We ran DFT (PBEsol) on Hf6NiSb2 (P-62m) (-0.5% biaxial strain in the (0001) plane) and found that its DOS within ~0.2 eV of E_F is 0.607 states/eV per atom, its E(ε) − E(0) is 0.744 meV atom⁻¹ and its average in-plane stress (tensile positive) is -1.219 GPa.
Measurements on GaP (F-43m) find a volume of 20.24 Å³/atom (diffraction). When wurtzite gallium phosphide is calculated with DFT (PBE), the mean atomic volume is 21.3 A^3/atom.
When NiHg4 intermetallic (Im-3m, no. 229) (at 4.5 GPa) is calculated with DFT (PBEsol), the lowest zone-center optical phonon frequency (negative if imaginary) is 30.74 cm^-1.
We ran r2SCAN+rVV10 on Ni2Al intermetallic (P-3m1, no. 164) (+1.5% uniaxial strain along [11-20]) and found that its computed band-gap energy is 0.00 eV.
When CrF2 (chromium(II) fluoride) (P21/c, no. 14) (+0.75% uniaxial strain along [100]) is calculated with DFT (PBE), the m_e* is 2.52 m₀.
As measured, As (Cmce) has a volume of 22.13 Å³/atom (diffraction). When As (arsenic) (R-3m, no. 166) is calculated with DFT (PBE), the mean atomic volume is 20.4 A^3/atom.
When HfAsI (P3m1, no. 156) is calculated with GLLB-SC, the m_e* is 0.49 m₀.
We ran DFT (PBE) on YBi2 (Cmce) (+1.8% shear strain between [001] and [100]) and found that its DOS within ~0.4 eV of E_F is 0.425 states/eV per atom, its E(ε) − E(0) is 0.356 meV atom⁻¹ and its shear stress is 0.196 GPa.
We ran DFT (r2SCAN) on Be2Ir4GaAl (R-3m) (-0.8% biaxial strain in the (0001) plane) and found that its a-axis lattice constant is 4.085 angstrom, its lattice parameter c is 20.34 angstrom, its mass density is 14.98 g/cm3, its mean nearest-neighbor separation is 2.500 angstrom, its shortest Al–neighbor distance in the first coordination shell is 2.506 angstrom and its distance from aluminum to the furthest atom in its first coordination sphere is 2.526 angstrom.
When ScSbTe3 (P3m1, no. 156) is calculated with r2SCAN+SOC, the hole effective mass (harmonic mean over directions) is 0.816 m₀.
Experimentally, AlN (wurtzite, P63mc) at ambient pressure has a band gap of 5.9 eV (300 K). When AlN (P-6m2) (at 3 GPa) is calculated with hybrid DFT (HSE06), the computed band-gap energy is 1.23 eV.
When CuAu-ordered Ga0.5Al0.5N is calculated with WC, the computed band-gap energy is 2.78 eV.
Experimentally, LuPt3 (Pm-3m) has a volume of 16.33 Å³/atom (diffraction). We ran SevenNet-0 (machine-learned potential) on AuCu3-type LuPt3 and found that its mean atomic volume is 16.9 A^3/atom.
We ran rVV10 on YI (P-3m1) and found that its mean atomic volume is 35.6 A^3/atom.
When Na2BaSi4 (Ima2) is calculated with DFT (PBE), the enthalpy of formation is -0.18 eV per atom.
When TiSi (titanium monosilicide) (Cmmm, no. 65) (+2% uniaxial strain along [010], other dimensions held) is calculated with DFT (PBEsol) (remark: without LO-TO splitting), the top zone-centre optical mode is 360 cm^-1.
When ordered Sn0.25Ge0.25Si0.5O2 (C2, no. 5) (+1.2% biaxial strain in the (100) plane) is calculated with DFT (PBE), the mean atomic volume is 16.5 A^3/atom.
When Se (P3121) is measured, a = 4.364, c = 4.959 Å (trigonal (A8)) and the density is 4.81 g/cm³ (gray (metallic), hexagonal, 293 K). When Se (P3121) is calculated with PBE+D3(BJ), the a-axis lattice constant is 4.059 angstrom, the lattice parameter c is 5.130 angstrom, the mass density is 5.375 g/cm3, the mean nearest-neighbor separation is 2.442 angstrom and the shortest Se nearest-neighbor distance is 2.442 angstrom.
Experimentally, SiS2 (I-42d) has a volume of 21.34 Å³/atom (diffraction). We ran r2SCAN+rVV10 on SiS2 (silicon disulfide) (P21/c, no. 14) and found that its mean atomic volume is 22.9 A^3/atom.
We ran PET-OMat-S (machine-learned potential) on AuAg9In2 (Cmmm) (at 12 GPa) and found that its mean atomic volume is 16.7 A^3/atom.
Experimentally, MnCO3 (R-3c) has an ordered moment of 5 μB (calcite, for Mn). When rhodochrosite (manganese carbonate) is calculated with DFT (PBE), the maximum site-projected spin moment is 4.201 μB.
In experiments on unstrained ErNi2Si2 (I4/mmm), the volume is 14.84 Å³/atom (295 K, diffraction). We ran DFT (PBEsol) on ErNi2Si2 (erbium nickel silicide) (I4/mmm, no. 139) (+1.5% biaxial strain in the (100) plane) and found that its mean atomic volume is 14.7 A^3/atom.
We ran MACE-MPA-0 (machine-learned potential) on TaW2MoN4 (tantalum tungsten molybdenum nitride) (P-3m1, no. 164) (-0.8% biaxial strain in the (0001) plane) and found that its mean atomic volume is 10.1 A^3/atom.
When β-germanium nitride (P63/m, no. 176) (+1% biaxial strain in the (0001) plane, other dimensions held) is calculated with HSE06@PBE, the computed band-gap energy is 2.86 eV.